First-principles data

TaW3Ag2 (Cmmm) | MGGAC | calculated band gap: 0.00 eV
anosovite-type tritantalum pentanitride, biaxially strained by +2.25% in the (010) plane | r²SCAN | energy relative to the unstrained cell: 17.83 meV/atom | mean in-plane stress, positive in tension: 9.741 GPa
VMoF6 (R-3), +0.75% uniaxial strain along [11-20] | HISS | calculated band gap: 3.78 eV
V6Nb (R-3, #148) | GGA-PBEsol | lowest optical phonon at the zone centre (negative if imaginary): 125.2 cm⁻¹
Ag3Al5 (P2/m) | PET-MAD-S 1.6 (machine-learned potential) | volume: 16.3 Å³/atom
YScGeO5 (C2/c, #15) | GGA-PBEsol | electron effective mass: 0.44 m_e
zinc-blende HgSe (F-43m) | r²SCAN | lattice constant a: 6.184 Å | density: 7.853 g/cm³ | mean distance to the nearest neighbour: 2.678 Å | mean distance from Hg to its 4 nearest neighbours: 2.678 Å [experiment: a = 6.084 Å (powder X-ray diffraction), density 8.38 g/cm³]
MgCdInBi (Pmmm, #47), -2.4% strain along [001], no Poisson relaxation | r²SCAN | density of states within about 0.2 eV of the Fermi level: 0.369 states/eV per atom | mean Fermi velocity: 10.35 10⁵ m/s
LaZr3N4 (Pm-3m, #221) | HSEsol | density of states within about 0.2 eV of the Fermi level: 0.255 states/eV per atom
GaAl3P3Sb (Amm2, #38) | MACE-MPA-0 (machine-learned potential) | transverse speed of sound in a polycrystal: 3.354 km/s | elastic Debye temperature: 393.5 K
Sc3ZnIn2 (P4/mmm, #123) | r2SCAN+D3(BJ)+SOC | volume: 20.5 Å³/atom
hexagonal vanadium disilicide, biaxially strained by +2% in the (11-20) plane | r²SCAN | density of states within about 0.2 eV of the Fermi level: 0.574 states/eV per atom | energy relative to the unstrained cell: 14.65 meV/atom | mean in-plane stress, positive in tension: 8.919 GPa
In4GaP2Sb3 (R3m, #160) | SevenNet-l3i5+D3(BJ) (machine-learned potential) | formation energy: -0.08 eV/atom
TaNbW2Mo8 (P-1, #2) | PET-OMAD-S (machine-learned potential) | formation energy: -0.07 eV/atom
AuSeO3 (P21/m, #11) | HSE | density of states within about 0.4 eV of the Fermi level: 0.262 states/eV per atom
NbAg4 (I4/m, #87), biaxially strained by -2% in the (001) plane | PBEsol+DMFT | largest lasting moment of a d shell in the paramagnet: 0.737 μB | largest instantaneous moment of a d shell: 1.987 μB | mass enhancement of the quasiparticles: 1.445
LiC2S2 (C2/m, #12) | r²SCAN | formation energy: -0.17 eV/atom
Ti6PdPb (Pm-3, #200) | DFT-LDA | formation energy: -0.28 eV/atom
Pb3GeO4 (I4mm) | HSE | density: 7.913 g/cm³ | mean distance to the nearest neighbour: 2.147 Å | lattice constant a: 5.451 Å | lattice constant c: 10.71 Å | mean distance from the Ge site to its 4 nearest neighbours: 2.045 Å
LuCo2Ge2 (Fmmm, #69) | PET-OMat-S (machine-learned potential) | highest zone-centre vibration of the computed cell: 314.9 cm⁻¹
Nb3MoRu2 (Cmmm) | PET-OMat-S (machine-learned potential) | formation energy: -0.20 eV/atom
cuprous nitrate (R-3c, #167) | r²SCAN | volume: 9.9 Å³/atom
CsNa2ScCl6 (R3, #146) | GGA-PBEsol (remark: without LO-TO splitting) | highest zone-center phonon: 298 cm-1
CaSnN2O8 (C2/m) | r²SCAN | electron effective mass: 0.65 m_e
VNi5 (P-62m, #189) | HSE | formation energy: 0.04 eV/atom
Rb2GeSeTe (P21/m, #11) | PET-OMat-S (machine-learned potential) | formation energy: -0.76 eV/atom
Ru5PdSi4 (P4/mmm, #123) | SevenNet-l3i5 (machine-learned potential) | shear modulus (Hill average): 42.58 GPa | Young's modulus (Hill average): 120.9 GPa | elastic constant C11: 356.4 GPa | elastic constant C12: 200.7 GPa | elastic constant C13: 207.2 GPa | elastic constant C33: 319.9 GPa
Y2GeBr2 (R-3m, #166) | HSE06+D3(BJ) | formation energy: -1.81 eV/atom
VCrNi8 (P4/m, #83) | HSE | calculated band gap: 0.00 eV
Ba2BiSb2 (Immm, #71) | r²SCAN | formation energy: -1.01 eV/atom
RbNaCdSe2 (I-4m2, #119) | EV93 | mean electronic relative permittivity: 4.603 | long-wavelength refractive index (mean over directions): 2.146
permingeatite (Cu3SbSe4) | PET-OMAD-S (machine-learned potential) | volume: 22.1 Å³/atom [experiment: volume 22.59 Å³/atom (diffraction)]